Computed values

r2SCAN gives TiSi2-type TiGe2 ((001) plane strained biaxially by +1%) an a-axis lattice constant of 5.096 Å, a lattice constant b of 8.711 Å, a lattice parameter c of 8.700 Å, a ρ of 6.643 g/cm3, a mean nearest-neighbour (NN) spacing of 2.616 Å and a smallest first-neighbour distance of germanium of 2.616 Å. Measurements on TiGe2 (Fddd) find a = 8.618, b = 5.037, c = 8.796 Å (powder XRD, on the paper's own axes). Measurements on unstrained TiGe2 (TiSi2 type, Fddd) find a density of 6.69 g/cm³ (X-ray).
r2SCAN gives RbKO [P42/mmc, no. 131] an a-axis lattice constant of 4.646 Å, a lattice parameter c of 6.599 Å, a ρ of 3.278 g/cm3 and a mean nearest-neighbour (NN) spacing of 2.849 Å.
HSE06 predicts that Sc3Al2N5 [R-3m, no. 166] has an a-axis lattice constant of 3.061 Å, a lattice parameter c of 37.19 Å, a ρ of 4.272 g/cm3, a mean nearest-neighbour (NN) spacing of 2.139 Å, a smallest first-neighbour distance of nitrogen of 2.097 Å and a largest N–ligand distance in the first coordination shell of 2.204 Å.
PBEsol predicts that cubic HgTe [F-43m, no. 216] (at a pressure of 8 GPa) has an a-axis lattice constant of 6.225 Å, a ρ of 9.037 g/cm3, a mean nearest-neighbour (NN) spacing of 2.695 Å, a smallest first-neighbour distance of mercury of 2.695 Å, a largest Hg–ligand distance in the first coordination shell of 2.695 Å and a change in cell volume of -12.58 %. Measurements on HgTe (zincblende, F-43m) at ambient pressure find a = 6.462 Å (300 K) and a density of 8.12 g/cm³ (calculated from unit cell).
r2SCAN gives CaTlSbBr2Cl4 [C2] (-1.5% uniaxial strain along [001]) an a-axis lattice constant of 7.231 Å, a lattice constant b of 12.32 Å, a lattice parameter c of 6.846 Å, a ρ of 3.639 g/cm3, a mean nearest-neighbour (NN) spacing of 2.768 Å and a smallest first-neighbour distance of antimony of 2.663 Å.
HSE06 predicts that CdZn3Se2STe [Cm, no. 8] has an a-axis lattice constant of 8.275 Å, a lattice constant b of 8.280 Å, a lattice parameter c of 5.859 Å, a ρ of 5.180 g/cm3, a mean nearest-neighbour (NN) spacing of 2.469 Å and an interaxial angle β in the conventional cell of 90.40 deg.
r2SCAN predicts that La2STeH2 [P-3m1, no. 164] has an a-axis lattice constant of 4.154 Å, a lattice parameter c of 8.229 Å, a ρ of 5.934 g/cm3, a mean nearest-neighbour (NN) spacing of 2.650 Å and a mean nearest-neighbour (NN) distance of tellurium for a coordination number of 12 of 3.278 Å.
r2SCAN+D3(BJ) predicts that ZrSe2 [R-3m, no. 166] (at a pressure of 2 GPa) has an a-axis lattice constant of 3.752 Å, a lattice parameter c of 18.32 Å, a ρ of 5.557 g/cm3, a mean nearest-neighbour (NN) spacing of 2.675 Å, a smallest first-neighbour distance of zirconium of 2.675 Å and a largest Zr–ligand distance in the first coordination shell of 2.675 Å. Experiment gives ZrSe2 (P-3m1) at ambient pressure a density of 5.47 g/cm³.
r2SCAN gives CsYSe2 [P-3m1, no. 164] an a-axis lattice constant of 4.223 Å, a lattice parameter c of 8.532 Å, a ρ of 4.785 g/cm3 and a mean nearest-neighbour (NN) spacing of 3.084 Å.
r2SCAN predicts that NbTe [P-6m2, no. 187] has an a-axis lattice constant of 3.686 Å, a lattice parameter c of 3.684 Å, a ρ of 8.447 g/cm3, a mean nearest-neighbour (NN) spacing of 2.815 Å and a mean nearest-neighbour (NN) distance of niobium for a coordination number of 6 of 2.815 Å.
r2SCAN predicts that AlGa3TiO8 [Cm, no. 8] has an a-axis lattice constant of 12.08 Å, a lattice constant b of 2.996 Å, a lattice parameter c of 9.440 Å, a ρ of 4.847 g/cm3, a mean nearest-neighbour (NN) spacing of 1.862 Å and an interaxial angle β in the conventional cell of 124.2 deg.
r2SCAN predicts that MoPt [Pmma, no. 51] has an a-axis lattice constant of 4.476 Å, a lattice constant b of 2.729 Å, a lattice parameter c of 4.954 Å, a ρ of 15.97 g/cm3 and a mean nearest-neighbour (NN) spacing of 2.729 Å. Measurements on MoPt (Pmma) find a = 4.475, b = 2.729, c = 4.914 Å (on the paper's own axes). Measurements on MoPt (phase not stated) find a density of 15.7 g/cm³ (approximate).
HSE06 gives chalcopyrite AgGaS2 ((110) plane strained biaxially by +1.5%) an a-axis lattice constant of 5.777 Å, a lattice parameter c of 10.62 Å, a ρ of 4.531 g/cm3, a mean nearest-neighbour (NN) spacing of 2.367 Å, a smallest first-neighbour distance of silver of 2.574 Å and a largest Ag–ligand distance in the first coordination shell of 2.598 Å. Measurements on unstrained AgGaS2 (I-42d) find a = 5.755 Å and a density of 4.58 g/cm³.
r2SCAN gives LaC2 [Fmmm, no. 69] an a-axis lattice constant of 5.591 Å, a lattice constant b of 5.594 Å, a lattice parameter c of 6.574 Å, a ρ of 5.263 g/cm3, a mean nearest-neighbour (NN) spacing of 1.739 Å and a mean nearest-neighbour (NN) distance of lanthanum for a coordination number of 10 of 2.824 Å. In the lab, LaC2 (α, tetragonal, I4/mmm) shows a density of 5.35 g/cm³ (X-ray).
r2SCAN gives rock-salt ZrC (+2% strain applied along the [111] axis) an a-axis lattice constant of 4.731 Å, a ρ of 6.479 g/cm3, a mean nearest-neighbour (NN) spacing of 2.365 Å, a smallest first-neighbour distance of carbon of 2.365 Å, a largest C–ligand distance in the first coordination shell of 2.365 Å and a ⟨ε⊥⟩ of -0.394 %. Experimentally, unstrained ZrC (cubic, Fm-3m) has a density of 6.73 g/cm³ (293 K). Experimentally, unstrained ZrC (fcc, Fm-3m) has a = 4.68 Å.
rVV10 gives VS2 [P63mc, no. 186] an a-axis lattice constant of 3.235 Å, a lattice parameter c of 11.82 Å, a ρ of 3.568 g/cm3 and a mean nearest-neighbour (NN) spacing of 2.373 Å.
r2SCAN gives Y3AsTe2 [P-3m1, no. 164] ((0001) plane strained biaxially by -0.75%) an a-axis lattice constant of 4.215 Å, a lattice parameter c of 10.74 Å, a ρ of 5.996 g/cm3, a mean nearest-neighbour (NN) spacing of 2.968 Å, a smallest first-neighbour distance of arsenic of 2.867 Å and a largest As–ligand distance in the first coordination shell of 2.867 Å.
r2SCAN gives MgPtNiAl [F-43m, no. 216] an a-axis lattice constant of 6.036 Å, a ρ of 9.214 g/cm3 and a mean nearest-neighbour (NN) spacing of 2.614 Å.
r2SCAN gives TiGaSi [Cmcm, no. 63] (-0.8% strain applied along the [010] axis) an a-axis lattice constant of 3.655 Å, a lattice constant b of 13.48 Å, a lattice parameter c of 3.621 Å, a ρ of 5.423 g/cm3, a mean nearest-neighbour (NN) spacing of 2.548 Å and a smallest first-neighbour distance of silicon of 2.468 Å.
r2SCAN gives TaTi2Si3C6 [P3m1, no. 156] an a-axis lattice constant of 3.197 Å, a lattice parameter c of 16.10 Å, a ρ of 5.047 g/cm3 and a mean nearest-neighbour (NN) spacing of 1.950 Å.
r2SCAN gives rock-salt InN [Fm-3m, no. 225] an a-axis lattice constant of 4.655 Å, a ρ of 8.482 g/cm3, a mean nearest-neighbour (NN) spacing of 2.328 Å and a mean nearest-neighbour (NN) distance of nitrogen for a coordination number of 6 of 2.328 Å. Experiment gives InN (wurtzite, P63mc) a density of 6.88 g/cm³ (300 K).
r2SCAN gives Ta2NbWRu2 [Cmmm, no. 65] an a-axis lattice constant of 4.464 Å, a lattice constant b of 13.56 Å, a lattice parameter c of 3.187 Å, a ρ of 14.48 g/cm3, a mean nearest-neighbour (NN) spacing of 2.741 Å and a smallest first-neighbour distance of tantalum of 2.740 Å.
r2SCAN+D3(BJ) predicts that TiPt2Se6 [P-3m1] (at 4 GPa) has an a-axis lattice constant of 3.646 Å, a lattice parameter c of 15.52 Å, a ρ of 8.475 g/cm3, a mean nearest-neighbour (NN) spacing of 2.508 Å, a smallest first-neighbour distance of selenium of 2.480 Å and a largest Se–ligand distance in the first coordination shell of 2.560 Å.
r2SCAN gives Ti2Pt [C2/m] an a-axis lattice constant of 4.446 Å, a lattice constant b of 4.444 Å, a lattice parameter c of 5.303 Å, a ρ of 10.15 g/cm3, a mean nearest-neighbour (NN) spacing of 2.727 Å and a mean nearest-neighbour (NN) distance of platinum for a coordination number of 8 of 2.727 Å.
r2SCAN gives Nb3Mn2Ag [P4/mmm] an a-axis lattice constant of 2.979 Å, a lattice parameter c of 10.46 Å, a ρ of 8.881 g/cm3, a mean nearest-neighbour (NN) spacing of 2.673 Å and a mean nearest-neighbour (NN) distance of silver for a coordination number of 12 of 2.992 Å.
r2SCAN predicts that Mg4CdZnO6 [P-3m1, no. 164] (-1.6% strain applied along the [0001] axis) has an a-axis lattice constant of 3.044 Å, a lattice parameter c of 14.78 Å, a ρ of 5.193 g/cm3, a mean nearest-neighbour (NN) spacing of 2.123 Å, a smallest first-neighbour distance of cadmium of 2.315 Å and a largest Cd–ligand distance in the first coordination shell of 2.315 Å.
r2SCAN gives Ti2Pt2NiCuAl2 [P-4m2, no. 115] an a-axis lattice constant of 4.304 Å, a lattice parameter c of 6.089 Å, a ρ of 9.747 g/cm3 and a mean nearest-neighbour (NN) spacing of 2.627 Å.
HSE06+D3 gives GeF4 [I-43m, no. 217] (at a pressure of 3 GPa) an a-axis lattice constant of 5.138 Å, a ρ of 3.638 g/cm3, a mean nearest-neighbour (NN) spacing of 1.687 Å, a smallest first-neighbour distance of germanium of 1.687 Å, a largest Ge–ligand distance in the first coordination shell of 1.687 Å and a change in cell volume of -17.38 %. Experimentally, GeF4 (I-43m) at ambient pressure has a = 5.485 Å (diffraction) and a density of 3.148 g/cm³ (solid).
r2SCAN gives Sn2Ge3Si3 [Pm, no. 6] an a-axis lattice constant of 5.813 Å, a lattice constant b of 4.099 Å, a lattice parameter c of 8.195 Å, a ρ of 4.588 g/cm3, a mean nearest-neighbour (NN) spacing of 2.463 Å and an interaxial angle β in the conventional cell of 90.17 deg.
r2SCAN gives MnFe5 [F-43m, no. 216] (at a pressure of 5 GPa) an a-axis lattice constant of 6.587 Å, a ρ of 7.767 g/cm3, a mean nearest-neighbour (NN) spacing of 2.460 Å and an average nearest-neighbor distance at the 16-coordinate Mn site of 2.761 Å.
r2SCAN predicts that InGa2AlSb4 [C2/m, no. 12] has an a-axis lattice constant of 15.55 Å, a lattice constant b of 4.083 Å, a lattice parameter c of 7.050 Å, a ρ of 6.390 g/cm3, a mean nearest-neighbour (NN) spacing of 2.891 Å and an interaxial angle β in the conventional cell of 116.8 deg.
r2SCAN gives In4Al2PSb5 [P3m1, no. 156] an a-axis lattice constant of 4.451 Å, a lattice parameter c of 22.10 Å, a ρ of 5.048 g/cm3 and a mean nearest-neighbour (NN) spacing of 2.703 Å.